DFT-PBE predicts that SnGe2SeTe2 [P3m1] has a lattice parameter a of 4.230 Å and a lattice parameter c of 10.94 Å.
DFT-PBEsol predicts that CeAsS(100) [P4/nmm] (d_slab = 3.9 Å) has a workfunction of 4.3 eV.
DFT-PBE gives Fe substituting for Ni (next to 4 Pt and 6 Si) in Pt4Ni4Ge3Si5 [Pm] (1 in 8) (remark: doubtful: it includes the strain energy of another functional's geometry) an energy of substitution of 0.2 eV.
DFT-PBEsol predicts that Mn(W) in ordered W0.5Mo0.5GeSi [P4mm] (1-in-4 replacement) (remark: doubtful: it includes the strain energy of another functional's geometry) has an energy of substitution of 0.4 eV.
DFT-PBEsol gives the (010) surface of tungsten ruthenium oxide (WRuO4) [Cmmm] (d_slab = 13.7 Å) a mean distance to the closest neighbouring atom of 1.944 Å, a separation of the film's two opposite outermost atomic planes of 13.00 Å and a closest atom–atom distance of 1.921 Å.
PBE+D3 gives a freestanding sheet of tin oxide (SnO) [Pmn21] (1L) an ionization potential of 5.2 eV. Measurements on SnO (P4/nmm) find an ionisation energy of 4.65 eV (film, p-type, measured in air, photoelectron spectroscopy in air).
PET-OMat-S (machine-learned potential) gives VSiC2(11-20) [R3m] (d_slab = 7.7 Å) a γ_surf of 2.1 J/m².
DFT-PBE predicts that lithium indium tungsten oxide (LiInW2O8) [P2] has a cell volume per atom of 12 Å³ per atom. Measurements on LiInW2O8 (C2/c) find a volume of 11.47 Å³/atom (293 K, diffraction).
DFT-PBEsol gives the (100) surface of niobium carbide (Nb2C) [Pnma] (d_slab = 21.7 Å) a γ_surf of 3.4 J/m².
DFT-PBE predicts that Mg(In) (next to 4 Sb) in In2Ga4PSb5 [Pm] (1-in-4 replacement) has an energy of substitution of 0.0 eV.
DFT (LDA) predicts that tetragonal KNbO3 has a calculated widest DOS gap near the Fermi level EF of 1.533 eV and a calculated E_LUMO − E_HOMO of 1.533 eV.
DFT-PBE gives hcp Au(0001) [P63/mmc] (d_slab = 21.9 Å) a density of states within about 0.2 eV of the Fermi energy of 0.320 states/eV per atom.
DFT-PBEsol predicts that the (100) surface of titanium molybdenum nitride (Ti4MoN5) [C2/m] (d_slab = 12.9 Å) has a γ_surf of 2.9 J/m².
PET-OMAD-S (machine-learned potential) predicts that ordered Sn0.25Ge0.75(11-20) [P3m1] (hydrogen-terminated film, 4.2 Å thick) has a γ (relative to bulk and molecular H2) of 0.329 J/m².
vdW-DF2 gives a freestanding sheet of ordered W0.5Mo0.5Te2 [Cm] (layer count 2) (remark: doubtful) an electron affinity χ of 4.1 eV.
r2SCAN+D3(BJ) gives Fe(Mo) (next to 5 S and 1 Se) in ordered W0.5Mo0.5S1.5Se0.5 [Cm] (1-in-4 replacement) a cell spin magnetic moment of 2.001 Bohr magnetons and a maximum atom-resolved spin moment of 2.380 Bohr magnetons.
DFT (LDA) predicts that the (001) surface of rock-salt SiC [Fm-3m] (12.2 Å film) has a density of states within about 0.2 eV of the Fermi energy of 0.228 states/eV per atom.
DFT (LDA) predicts that a film, in (001) orientation, of In (~13 Å thick) (remark: doubtful) has a density of states within about 0.2 eV of the Fermi energy of 0.647 states/eV per atom.
DFT-PBEsol gives B substituting for Si (site 4 of 11) in Ge3Si11 [Imm2] (9.09% B) a lattice parameter a of 3.788 Å, a lattice constant b of 3.786 Å, a lattice parameter c of 37.69 Å, an avg. dopant–NN distance (4 neighbors) of 2.124 Å and a relative change in volume per atom of -6.091 %.
DFT-PBEsol predicts that neutral V(Ni) (site 3 of 4) in ruthenium nickel silicide (RuNiSi) [Pm] (cell size N_atoms = 24) has an average outward movement of the atoms coordinating the defect site of 0.001 Å and a largest displacement magnitude among host-lattice atoms of 0.212 Å.
RPBE gives a (100) film of TaW (about 10 Å thick) a workfunction of 3.9 eV.
DFT-PBE predicts that a film, in (010) orientation, of niobium tungsten silicide (NbWSi4) (~12 Å thick ({001} of the parent tetragonal lattice), outermost Si replaced by Ge) has a density of states within about 0.2 eV of the Fermi energy of 0.482 states/eV per atom.
PET-MAD-S 1.6 (machine-learned potential) predicts that Si2CGe(11-20) [P3m1] (d_slab = 5.2 Å) has a γ_surf of 0.7 J/m².
DFT (LDA) gives neutral V(Ta) (site 1 of 4) in tantalum niobium nitride (Ta5NbN6) [Cm] (cell size N_atoms = 24) a density of states within about 0.4 eV of the Fermi energy of 0.267 states/eV per atom.
DFT (LDA) predicts that the (001) surface of iron titanium sulfide (FeTi2S4) [C2/m] (d_slab = 10.0 Å) (remark: doubtful) has a mean distance to the closest neighbouring atom of 2.251 Å, a separation of the film's two opposite outermost atomic planes of 9.453 Å and a closest atom–atom distance of 2.205 Å.
MS2 gives Al5InAs5P [Cm] (remark: doubtful: it includes the strain energy of another functional's geometry) a formation enthalpy of -0.5 eV per atom.
PET-OMat-S (machine-learned potential) predicts that the (11-20) surface of CoNiAs2 [P-3m1] (5.4 Å film) has a γ_surf of 1.1 J/m².
DFT (r2SCAN) gives Zn substituting for Al in IrCuAl2 [P4/mmm] (12.5% Zn) a density of states within about 0.4 eV of the Fermi energy of 0.248 states/eV per atom.
PET-OMat-S (machine-learned potential) gives neutral W(Si) (next to 3 Mo, 5 Si, 1 V and 1 W) in vanadium tungsten molybdenum silicide (VWMoSi6) [Fmm2] (27-atom cell, μi = μi(pure element)) a formation enthalpy of 2.5 eV.
DFT (r2SCAN) predicts that neutral V(Ga) in gallium aluminum oxide (GaAlO3) [R32] (cell size N_atoms = 40) has a cell spin magnetic moment of 3 Bohr magnetons and a maximum atom-resolved spin moment of 0.467 Bohr magnetons.
optB86b-vdW predicts that a freestanding sheet of MoSeTe [P63mc] (layer count 3) (remark: doubtful) has an ionization potential of 5.6 eV.
DFT (LDA) gives F(O) (6-fold site) in strontium titanium ruthenium oxide (Sr2TiRuO6) [I4/m] (dopant: F, 16.7%) a cell spin magnetic moment of 0.001 Bohr magnetons and a maximum atom-resolved spin moment of 0.000 Bohr magnetons.